Computed values

Compound; Symmetry; Case; Functional; Remark; Volume per atom [Å^3/atom]; expt.
Tl2BiSbO8; Immm; -; DFT (PBEsol); -; 14; -
InAl3PAs3; Pmm2; -; SCAN; -; 23; -
Ge7Si2C; R3m; at 12 GPa; DFT (PBEsol); -; 18; -
MoCo₃Pt₄; I4/mmm, tetragonal; -; DFT (r2SCAN); -; 14; -
Na₂TlInBr₄; Imma, orthorhombic; -; PET-MAD-S 1.6 (machine-learned potential); -; 31; -
SrCaS₂O₈; R3̄, rhombohedral; +1.6% uniaxial strain along [0001]; PET-OMat-S+D3(BJ) (machine-learned potential); -; 13; -
LuBiO₄; P2₁/c, monoclinic; +0.5% uniaxial strain along [001]; DFT (r2SCAN); -; 13; -
Pb₅SSe₂Te₂; R3̄m, rhombohedral; R-3m order with 43% unlike pairs; MACE-MPA-0 (machine-learned potential); -; 32; -
wurtzite gallium(III) phosphide; P6₃mc, hexagonal; at 6 GPa; DFT (PBEsol); -; 19; GaP (F-43m) at ambient pressure: volume 20.24 Å³/atom (diffraction)
C₁₄H₈Se₂; Pbca, orthorhombic; at 1 GPa; r2SCAN+D3(BJ); -; 11; C14H8Se2 (Pbca) at ambient pressure: volume 11.95 Å³/atom (293 K, diffraction)
Fe₆CoPt₂Mn; P4mm, tetragonal; -; DFT (PBEsol); -; 12; -
C₁₂H₉NOS₂; P2₁/c, monoclinic; -; r2SCAN+D3(BJ); doubtful: the cell isn't fully relaxed; 11; volume 11.04 Å³/atom (100 K, diffraction)
NiWSe₄; P2/c, monoclinic; -0.75% uniaxial strain along [100]; SevenNet-l3i5 (machine-learned potential); -; 19; -
RuPt₂Ni₂Ga₅; P4mm, tetragonal; at 4 GPa; DFT (r2SCAN); -; 13; -
SiCl4; I-43m; -; DFT-LDA; -; 29; -
MgMnPd₂; R3̄m, rhombohedral; -; hybrid DFT (HSE06); -; 16; -
Sr3Mg2Ag2As4; P-3m1; -; PET-OMat-S+D3(BJ) (machine-learned potential); -; 24; -
Ni₂PdIn₄; R3̄m, rhombohedral; -; AM05; -; 19; -
Si₇Ge₂Sn₅; R3m, rhombohedral; at 3 GPa; SOGGA11; -; 24; -
ordered Zr₀.₇₅Ti₀.₂₅O₂; I4̄2m, tetragonal; -0.8% biaxial strain in the (001) plane; DFT (r2SCAN); -; 11; -
Ir₃Pt₄Cu; P4/mmm, tetragonal; -; MACE-MPA-0 (machine-learned potential); -; 15; -
ordered In₀.₇₅Ga₀.₂₅Sb; I4̄2m, tetragonal; +2% uniaxial strain along [110]; PET-MAD-S 1.6 (machine-learned potential); -; 34; -
LiH₃N₃C₃S₃Cl; R3m, rhombohedral; -; PBEsol0; -; 16; -
UGa; P6̄m2, hexagonal; -; DFT-LDA; -; 18; UGa (Cmcm): volume 21.03 Å³/atom (diffraction)